First-principles data

DFT (r2SCAN) predicts that Cu5AuSn2 (Amm2, orthorhombic) has an a of 4.282 Å, a cell length b of 5.721 Å and a unit-cell parameter c of 9.808 Å. DFT (PBEsol) predicts that CaBi2 (Cmcm) has an a of 4.722 Å, a cell length b of 16.84 Å, a unit-cell parameter c of 4.507 Å, a density of 8.489 g/cm3, an average nearest-neighbor distance of 3.252 Å and a shortest interatomic distance of 3.176 Å. Measurements on it find a = 4.697, b = 17.069, c = 4.613 Å (diffraction, on the paper's own axes). DFT (r2SCAN) predicts that In3Ga2Sb5 (Cm, monoclinic) has an a of 14.95 Å, a cell length b of 4.510 Å and a unit-cell parameter c of 11.07 Å. DFT (PBE) predicts that IrCo2Ni (Pmmm, orthorhombic) (remark: not the ground state) has an a of 2.584 Å, a cell length b of 3.606 Å, a unit-cell parameter c of 5.116 Å, a density of 12.85 g/cm3, an average nearest-neighbor distance of 2.502 Å and a shortest interatomic distance of 2.457 Å. DFT (PBEsol) gives the point defect Sb_Si (site 1 of 5) in 15R-SiC (R3m, rhombohedral) (1 of 20 replaced) an a of 3.105 Å, a unit-cell parameter c of 38.04 Å, an average distance from the dopant site to its 4 nearest neighbors of 2.066 Å and a per-atom volume change ΔV/V_0 of 2.275 %. DFT (PBEsol) gives the point defect Pb_Hf in HfZrTi2N4 (I4/mmm, tetragonal) (1 of 4 replaced) an a of 4.441 Å, a unit-cell parameter c of 8.828 Å, an average distance from the dopant site to its 6 nearest neighbors of 2.305 Å and a per-atom volume change ΔV/V_0 of 2.888 %. DFT (PBE) predicts that Zr2As3Se (P4mm, tetragonal) has an a of 3.814 Å and a unit-cell parameter c of 8.131 Å. DFT (PBEsol) gives ScIn3Al2N6 (P3m1, trigonal) an a of 3.384 Å and a unit-cell parameter c of 16.42 Å. DFT (PBEsol) gives the point defect As_Se (next to 3 Bi and 3 Sb) in a sheet of GeBiSbSe4 (1 of 16 replaced) an a of 3.973 Å, a distance between the outermost atomic planes of 10.32 Å, an average distance from the dopant site to its 6 nearest neighbors of 2.934 Å and a per-atom area change ΔA/A_0 of -0.811 %. DFT (PBEsol) gives GeSiO4 (Pmn2_1, orthorhombic) an a of 2.795 Å, a cell length b of 8.673 Å, a unit-cell parameter c of 4.312 Å, a density of 5.234 g/cm3, an average nearest-neighbor distance of 1.821 Å and a Ge–neighbour distance averaged over the 6 closest atoms of 1.884 Å. DFT (PBE) gives wurtzite AlAs (P63mc) an a of 4.045 Å, a unit-cell parameter c of 6.646 Å, a density of 3.594 g/cm3, an average nearest-neighbor distance of 2.479 Å and a shortest interatomic distance of 2.479 Å. When AlAs (cubic, F-43m) is measured, the density is 3.76 g/cm³ (300 K). DFT (PBE) gives alpha-quartz SiO2 (P3_221, trigonal) an a of 5.023 Å and a unit-cell parameter c of 5.511 Å. In the lab, it shows a = 4.9, c = 5.39 Å (quartz). DFT (PBEsol) predicts that Hf3VN4 (Cmmm, orthorhombic) has an a of 6.215 Å, a cell length b of 8.839 Å, a unit-cell parameter c of 3.148 Å, a density of 12.34 g/cm3, an average nearest-neighbor distance of 2.200 Å and a Hf–neighbour distance averaged over the 6 closest atoms of 2.218 Å. PBE+D3(BJ) predicts that the point defect Cd_In in InGa3Te4 (P3m1, trigonal) (1 of 4 replaced) has an a of 4.128 Å, a unit-cell parameter c of 16.69 Å, an average distance from the dopant site to its 4 nearest neighbors of 2.741 Å and a per-atom volume change ΔV/V_0 of -1.037 %. PBE+D3(BJ) predicts that Bi2Te3 (R-3m, rhombohedral) has an a of 4.378 Å, a unit-cell parameter c of 30.20 Å, a density of 7.957 g/cm3, an average nearest-neighbor distance of 3.100 Å and an average spacing between neighboring layers of 10.07 Å. Measurements on Bi2Te3 (R-3m) find a = 4.38 Å (trigonal) and a density of 7.7 g/cm³ (300 K). DFT (PBE) gives Pt2Ni2GeSi3 (P4mm, tetragonal) (with -2% equibiaxial strain applied parallel to (001)) an a of 3.291 Å and a unit-cell parameter c of 10.01 Å. DFT (PBEsol) gives Ru4GeSi3 (R3, rhombohedral) an a of 6.656 Å and a unit-cell parameter c of 8.254 Å. DFT (PBE) gives LiGe (I41/a) an a of 9.887 Å, a unit-cell parameter c of 5.763 Å, a density of 3.752 g/cm3, an average nearest-neighbor distance of 2.634 Å and a shortest interatomic distance of 2.576 Å. In the lab, it shows a = 9.764, c = 5.784 Å (293 K, diffraction) and a density of 3.75 g/cm³. DFT (r2SCAN) gives BeZrB (P-6m2, hexagonal) an a of 3.412 Å and a unit-cell parameter c of 3.497 Å. DFT (PBEsol) predicts that a film, in (11-20) orientation, of TiS (thickness t ≈ 11 Å) has an a of 3.185 Å, a cell length b of 5.578 Å, an average nearest-neighbor distance of 2.420 Å and a distance between the outermost atomic planes of 9.994 Å. r2SCAN+rVV10 gives W4SeTe7 (Cm, monoclinic) an a of 28.91 Å, a cell length b of 3.508 Å and a unit-cell parameter c of 6.073 Å. DFT (PBE) gives CuPt-type Ga2AsSb an a of 4.236 Å and a unit-cell parameter c of 20.76 Å. DFT (PBE) predicts that the point defect Si_P in GaP (P3m1, trigonal) (1 of 18 replaced) has an a of 3.887 Å, a unit-cell parameter c of 6.405 Å, an average distance from the dopant site to its 4 nearest neighbors of 2.387 Å and a per-atom volume change ΔV/V_0 of 0.436 %. DFT (PBEsol) predicts that the point defect Co_Ru in LaRu2Al2B (P4/mmm, tetragonal) (1 of 8 replaced) has an a of 4.151 Å, a unit-cell parameter c of 5.648 Å, an average distance from the dopant site to its 2 nearest neighbors of 2.022 Å and a per-atom volume change ΔV/V_0 of -1.188 %.